First-principles data

crystal; space group; case; measured; method; remark; result
L10 RhV; -; 12 GPa; -; WC; -; computed VBM–CBM gap 0.00 eV
Mn5SeTe4; I-4m2; -; -; r²SCAN; not the ground state; magnetization M 2.50 Bohr magnetons per atom
HfPt2Se4Te2; Cm; -; -; vdW-DF-C09; -; average DOS within approximately ±0.2 eV of the Fermi level 0.178 states/eV per atom
Pb₂Pd₂Nd; I4/mmm; -; -; PET-OMat-S (machine-learned potential); not the ground state; volume 25.0 Å^3/atom
InZnPTe; R3m; -; -; r²SCAN; -; frequency of the lowest Γ-point optical mode (negative values denote imaginary frequencies) 49.44 cm-1
CS₂; P4₂/mnm; 4 GPa; -; HSE06+D3; -; frequency of the lowest Γ-point optical mode (negative values denote imaginary frequencies) 79.89 cm-1
Cd₆Cs₃Rb₃AsP₅; P31m; uniaxial strain ε = -1.5% along [11̄00]; -; r²SCAN; -; computed VBM–CBM gap 0.51 eV
BaPdSe2O6; C2/c; -; -; HSE; -; volume 17.6 Å^3/atom
ordered Ga₀.₇₅Al₀.₂₅P₀.₂₅As₀.₇₅; P3m1; biaxially strained by +1% in the (101̄0) plane; -; GGA-PBEsol; -; volume 22.4 Å^3/atom
MoTiZrN₃; I4mm; -; -; MACE-MPA-0 (machine-learned potential); -; formation enthalpy -1.25 eV atom⁻¹
ordered Ba₀.₅Sr₀.₅ZrO₃; Amm2; biaxially strained by +1% in the (100) plane; -; GGA-PBEsol; -; volume 14.6 Å^3/atom
SnSb2O6; C2/c; -2.4% biaxial strain in the (001) plane; -; r²SCAN; -; "ΔE vs. the undeformed cell 12.03 meV per atom; average in-plane normal stress (+ tensile, − compressive) -6.172 GPa"
AlCo₃Rh₃Ta; Amm2; -; -; GGA-PBEsol; -; bulk modulus K 255 GPa
Al₃NiMn₂; P4/mmm; -; -; MACE-MPA-0 (machine-learned potential); -; "modulus of rigidity (Hill average) 74.72 GPa; modulus of elasticity (Hill average) 189.8 GPa; elastic tensor component C11 239.7 GPa; elastic tensor component C12 77.61 GPa; elastic tensor component C13 115.3 GPa; elastic tensor component C33 156.3 GPa"
ZrCl2; Fmm2; -; ZrCl2 (R3m): volume = 21.33 Å³/atom (diffraction); HSE06+D3; -; volume 21.8 Å^3/atom
TiMg₂GeO₆; C2/m; -; -; HSE; -; formation enthalpy -2.56 eV atom⁻¹
SC16 GaAs; Pa3̄; uniaxial strain ε = -1% along [110]; -; HSE; -; "ΔE vs. the undeformed cell 0.898 meV per atom; uniaxial tensile stress (negative in compression) -1.273 GPa"
Hf₂CS MAX phase; -; biaxially strained by -1% in the (0001) plane; -; GGA-PBEsol; -; "average DOS within approximately ±0.2 eV of the Fermi level 0.169 states/eV per atom; ΔE vs. the undeformed cell 3.546 meV per atom; average in-plane normal stress (+ tensile, − compressive) -3.695 GPa"
ordered Mo₀.₇₅W₀.₂₅S₂; Imm2; -; -; HSE06+D3(BJ); -; electron effective mass 0.57 mₑ
AlB2-type VB₂; P6/mmm; -; -; LAK; -; "average DOS within approximately ±0.2 eV of the Fermi level 0.391 states/eV per atom; ⟨v_F⟩ 5.040 10⁵ m/s"
ZnBeCu₄Ge₂Se₆Te₂; Pm; biaxially strained by +1.6% in the (001) plane; -; r²SCAN; -; volume 22.8 Å^3/atom
CuPtWNb; Pmm2; -; -; r²SCAN; -; volume 15.0 Å^3/atom
NbAu₃S₃Se; R3m; at the lattice parameters of Ag₃NbS₃Se; -; r²SCAN; -; "hole effective mass m_h* harmonically averaged over directions 0.616 mₑ; modulus of rigidity (Hill average) 17.55 GPa; modulus of elasticity (Hill average) 43.39 GPa; elastic tensor component C11 50.05 GPa; elastic tensor component C12 14.75 GPa"
V₂MgP₂O₁₀; C2/m; uniaxial strain ε = +2% along [010]; -; rev-vdW-DF2+U; -; magnetization M 0.13 Bohr magnetons per atom